crystal; space group; system; experiment; functional; remark; calculated energy band gap [eV]
Pb3CdTe4; Pmmm; -1% biaxial strain in the (001) plane; -; HISS+SOC; -; 0.00
CsMg4P2As; P4/mmm; -; -; hybrid DFT (HSE06); -; 1.89
trigonal TiSnS2Te2; P3m1, No. 156; lattice parameters set to ZrSnS2Te2 values; -; r²SCAN+D3(BJ)+SOC; -; 0.00
trigonal CaZn2P2; P-3m1, No. 164; +3% strain applied along the [11-20] axis; -; hybrid DFT (HSE06); -; 1.17
cubic Pb2AlNbO6; Fm-3m, No. 225; -; -; DFT (r2SCAN); -; 2.94
rhombohedral ordered Cs0.5K0.5NbO3; R3m, No. 160; -; -; hybrid DFT (HSE06); -; 4.40
tetragonal rubidium hexabromotitanate(IV); I4/m, No. 87; lattice parameters set to Rb2ZrBr6 values; -; B1WC; -; 2.64
MgZnO2; P4/mmm; 1 + 1 superlattice; MgZnO2 (alloy, P63mc): band gap 4.5 eV (film); GW (G₀W₀@HSE06); -; 4.33
Cs2KSc3Te6; C2/m; -; -; TASK; -; 1.76
trigonal Mo3IrRhAl3; P3m1, No. 156; -; -; DFT (PBEsol); -; 0.00
rhombohedral FeIr4; R-3m, No. 166; -; -; PBEsol+DMFT; -; 0.00
rhombohedral In3Ga4P6As; R3m, No. 160; biaxially strained by -3% in the (0001) plane; -; DSH; -; 1.72
rhombohedral Sc4Al3N7; R3m, No. 160; -; -; hybrid DFT (HSE06); -; 1.37
AgCd2AlSe4; I-4; at 2 GPa; -; GW (G₀W₀@r²SCAN); -; 1.91
rhombohedral NaGaSe2; R-3m, No. 166; -; -; HSE03; -; 1.14
monoclinic ordered MoSe0.25Te1.75; Cm, No. 8; -; -; r²SCAN+rVV10; -; 0.81
t-hafnium oxide; -; -; HfO2 (monoclinic, P21/c): band gap 5.31 eV (powder, 300 K, diffuse reflectance); DD-r²SCANH; -; 7.10
Ge3SSeTe4; P3m1; on the lattice of Hf3SSeTe4; -; hybrid DFT (HSE06); -; 0.00
orthorhombic La2SeSCl2; Pmn21, No. 31; -; -; GW (G₀W₀@HSE06); -; 2.86
CrSi2; Fddd; -; CrSi2 (P6222): band gap 0.36 eV (single crystal, indirect, optical); DFT (LDA); -; 0.00
tetragonal NiAu4; I4/m, No. 87; -; -; hybrid DFT (HSE06); -; 0.00
trigonal Hf2ZrSeTe5; P3m1, No. 156; at p = 4 GPa; -; HISS+SOC; -; 0.00
orthorhombic Cu2TiSnO6; Pmm2, No. 25; -; -; HSE06+D3(BJ); not the ground state; 3.13
monoclinic ordered Sn0.25Ge0.75Se0.5S0.25Te0.25; Pm, No. 6; -; -; rVV10; -; 0.57
monoclinic K5AuI2Br2; Cm, No. 8; -; -; vdW-DF3-opt1; -; 3.46
rhombohedral ordered In0.2Al0.8P0.8As0.2; R3m, No. 160; -; -; DFT (r2SCAN); -; 1.56
monoclinic ordered BCl0.5Br2.5; Pm, No. 6; at p = 4 GPa; -; HSE06+D3; -; 4.47
Cu3Pt; I4/mmm; -; Cu3Pt (disordered fcc (A1), Fm-3m): band gap 0 eV (metallic, no gap); DFT (PBEsol); -; 0.00
orthorhombic molybdenum digermanide; Fddd, No. 70; lattice parameters set to TiGe2 values; unstrained MoGe2 (phase not stated): band gap 0 eV (metallic, no gap); MS2; -; 0.00
rhombohedral SrAg4Sb2; R-3m, No. 166; uniaxially strained by +3% along [11-20], zero transverse strain; -; hybrid DFT (HSE06); -; 0.00
trigonal CsAgPbF6; P312, No. 149; -; -; DFT (r2SCAN); -; 1.66
monoclinic BiAs3S6; P21/m, No. 11; -; -; rVV10; -; 0.87